According to BEEF-vdW, Sr2CdSeO6 (Fm-3m, #225) (remark: doubtful: the gap is so narrow that the bands may be crossed or inverted) has a theoretical Eg^dir of 0.074 eV. At the HSE06+D3(BJ) level, CAl4Br6O (R3m, #160) (constrained to the CAl4Cl6O lattice) shows a theoretical Eg^dir of 2.957 eV. At the B3LYP level, Ba3Sr5Ti8O24 (P4/mmm, #123) shows a theoretical Eg^dir of 3.518 eV. At the r²SCAN-L level, In2GaScN4 (Amm2) shows a theoretical Eg^dir of 0.886 eV. At the TASK level, In2Al3P2Sb3 (R3m) shows a theoretical Eg^dir of 0.712 eV. According to r2SCAN, Ag3AsSe3 (R3c, #161) (+0.75% (0001) biaxial strain) has a theoretical Eg^dir of 1.395 eV. At the HSE06+D3(BJ) level, γ-selenious anhydride (-2% (001) biaxial strain) shows a theoretical Eg^dir of 5.480 eV. According to DD-r²SCANH, Li2Si3O7 (lithium trisilicate) (Pbcm, #57) (+0.8% strain applied along the [100] axis) has a theoretical Eg^dir of 9.884 eV. At the r²SCANh level, CN6O (Pnma, #62) (at 1 GPa) shows a theoretical Eg^dir of 4.587 eV and a median optical transition energy E_med of 7.564 eV. At the DD-RSH-CAM level, Mg2SnSiAs4 (I-4, #82) ((100) in-plane biaxial strain of +2%, no out-of-plane cell relaxation) shows a theoretical Eg^dir of 1.513 eV and a median optical transition energy E_med of 4.212 eV. At the DD-RSH-CAM level, Y4Ti3O12 (R-3, #148) shows a theoretical Eg^dir of 5.456 eV. At the ωB97X level, ZrSn2S2Se4 (Cm, #8) shows a theoretical Eg^dir of 5.840 eV. According to GLLB-SC, CH6BF4N3 (R3m, #160) (at 6 GPa) has a theoretical Eg^dir of 8.865 eV. As measured, CH6BF4N3 (R3m) at ambient pressure has an optical gap of 6.42 eV (UV transmission cut-off edge). At the GW (G0W0@PBEsol) level, ScInAl2N4 (P3m1, #156) (-3% strain applied along the [0001] axis) shows a theoretical Eg^dir of 2.993 eV. According to HSE06+D3(BJ), RuBi4Br2 (I4/m) (+2% biaxial strain in the (110) plane) (remark: doubtful: the cells may differ in a second way, such as a distortion that only some of them made, so their differences needn't come from the stated change) has a theoretical Eg^dir of 1.178 eV. At the HSE06@PBE level, CdHgZn2Te4 (Cm) (-0.5% biaxial strain in the (001) plane) shows a theoretical Eg^dir of 1.127 eV. According to HSE06, InAl6P7 (R3m, #160) has a theoretical Eg^dir of 2.886 eV. At the HSE06 level, Al2SSe2 (Cc, #9) shows a theoretical Eg^dir of 3.695 eV and an orientationally averaged effective hole mass (harmonic average) of 0.781 m_0. At the PBEsol+U level, BaSrAu2O8 (P1) shows a theoretical Eg^dir of 0.863 eV. According to HSE06, X2-Y2SiO5 (C2/c) (+1.5% biaxial strain in the (010) plane) has a theoretical Eg^dir of 6.429 eV. Experimentally, unstrained Y2SiO5 (C2/c) has an optical gap of 6.69 eV (8 K). According to revPBE0, Ba2GaO3Br (P4/nmm) (at 9 GPa) has a theoretical Eg^dir of 4.678 eV. According to LDA, MoH3F3 (R3m, #160) (at 12 GPa) has a theoretical Eg^dir of 2.914 eV. According to r²SCAN+rVV10, ZrTiPd2Si2 (R3m) (+1.6% biaxial strain in the (11-20) plane) has a theoretical Eg^dir of 1.275 eV. According to GW (G0W0@HSE06), ordered Sn0.5Ge0.5O2 (I-4, #82) has a theoretical Eg^dir of 6.464 eV and a median optical transition energy E_med of 13.11 eV.